DFT results

ZrSnS2Se2 [P-3m1] by DFT (LDA) (remark: doubtful: it includes the strain energy of another functional's geometry) -> ΔHf -0.9 eV atom⁻¹
RhCuAl2 [Pmmm], lattice fixed to that of AgCuAl2 by hybrid DFT (HSE06) -> density of electronic states g(E) within roughly 0.2 eV on either side of the Fermi level 0.263 states/eV per atom, ⟨vF⟩ 9.951 10⁵ m/s
Ti4Cr [I4/m] by HSE12s -> atomic volume 16 Å3/atom
In2Al2NSb3 [P3m1] by DFT (PBEsol) (remark: without LO-TO splitting) -> top zone-centre optical mode 506 cm⁻¹
BaSrBiInS5 [Cmc21] by DFT (PBEsol) -> ⟨ε∞⟩ 7.341, n_avg (long-wavelength limit, mean over directions) 2.709
MgSnPAs [I212121] by DFT (PBEsol) (remark: doubtful) -> ⟨ε∞⟩ 10.62, n_avg (long-wavelength limit, mean over directions) 3.259
In3AsS2Se4 [Cm] by DFT (LDA) (remark: doubtful: the gap is so narrow that the bands may be inverted) -> electron band mass 0.39 m_e
RhIr2 [P-3m1] by DFT (PBEsol) -> room-temperature resistivity 5 micro-ohm cm
HgCd2S2Se [Imm2] by DFT (r2SCAN) -> electron band mass 0.08 m_e
MgRh2PtB [P4/mmm] by TM -> density of electronic states g(E) within roughly 0.2 eV on either side of the Fermi level 0.714 states/eV per atom
BaSrLaHfO6 [Cm] by hybrid DFT (HSE06) (remark: doubtful: a missing or small moment may come from starting with too little spin, or none) -> calculated energy gap 0.0 eV
CrNi5 [Cmmm] by hybrid DFT (HSE06) -> density of electronic states g(E) within roughly 0.2 eV on either side of the Fermi level 0.319 states/eV per atom, spin polarisation in the vicinity of the Fermi level -37.37 %, maximum atom-resolved spin moment 3.309 Bohr magnetons
BeZnS2 [I-42d] by DFT (PBEsol) -> electron band mass 0.39 m_e
Pt3Zn [I4/mmm] by OFR2 -> density of electronic states g(E) within roughly 0.2 eV on either side of the Fermi level 1.143 states/eV per atom, ⟨vF⟩ 2.589 10⁵ m/s
MnAlSn [I4mm] by hybrid DFT (HSE06) -> calculated direct band gap 1.989 eV
rock-salt indium mononitride [Fm-3m] by GFN1-xTB (tight binding) -> atomic volume 14 Å3/atom; vs expt.: InN (P63mc): volume = 15.39 Å³/atom (diffraction)